Compound & Symmetry & System & Method & Remark & Result & expt. \\
\hline
ordered Cd$_{0.5}$Hg$_{0.5}$Te & P1, no. 1 & - & DFT-PBE & - & volume 32.6 Å³/atom & - \\
As3 In6 P1 Sb2 & P3m1, no. 156 & - & PET-MAD-S 1.6 (machine-learned potential) & - & lowest optical phonon at the zone centre (negative if imaginary) 25.78 cm⁻¹ & - \\
Fe1 Ga2 Te4 & P-42m, no. 111 & +2% biaxial strain in the (001) plane & DFT (LDA) & - & density of states within about 0.4 eV of the Fermi level 0.471 states/eV per atom; largest spin moment on one atom 2.940 μB & - \\
Co1 Fe1 Ni2 & Pmmm, no. 47 & - & MEAM (force field) & not the ground state & shear modulus (Hill average) 87.24 GPa; Young's modulus (Hill average) 227.7 GPa; highest zone-centre vibration of the computed cell 292.1 cm⁻¹; Poisson's ratio (Hill average) 0.305; longitudinal speed of sound in a polycrystal 6.036 km/s; transverse speed of sound in a polycrystal 3.196 km/s & - \\
S2 Zr1 & Fm-3m, no. 225 & - & DFT-PBEsol & - & lowest optical phonon at the zone centre (negative if imaginary) 154.3 cm⁻¹ & - \\
ordered In$_{0.5}$Al$_{0.5}$N & R-3m, no. 166 & -0.5% biaxial strain in the (0001) plane & WC & - & energy relative to the unstrained cell 0.934 meV/atom; mean in-plane stress, positive in tension -2.566 GPa & - \\
Sr3Fe2O5Cl2 & I4/mmm & on the lattice of Sr3Fe2O5Br2 & PBE+D3(BJ) & - & density of states within about 0.4 eV of the Fermi level 0.336 states/eV per atom; spin polarisation near the Fermi level -27.84 %; largest spin moment on one atom 3.309 μB & unstrained Sr3Fe2O5Cl2 (I4/mmm): ordered moment = 4.4 μB (for Fe, neutron powder diffraction at low temperature) \\
natrite (Na$_2$CO$_3$) & - & - & PBE+D3(BJ) & doubtful & hole mass (harmonic mean over directions) 3.121 m_e & - \\
Ti2Sn & P63/mmc & at 7.5 GPa & DFT-PBE & - & volume 17.6 Å³/atom & Ti2Sn (P63/mmc) at ambient pressure: volume = 17.81 Å³/atom (diffraction) \\
ordered In$_{0.2}$Ga$_{0.8}$Bi & R3m, no. 160 & - & DFT-PBEsol & - & density of states within about 0.2 eV of the Fermi level 0.139 states/eV per atom & - \\
NbWSi4 & P21/m & +1.2% biaxial strain in the (001) plane & DFT-PBE & - & density of states within about 0.4 eV of the Fermi level 0.260 states/eV per atom & - \\
ordered AlAs$_{0.5}$Sb$_{0.5}$ & R3m, no. 160 & - & DFT-r2SCAN & - & electron effective mass 0.12 m_e & - \\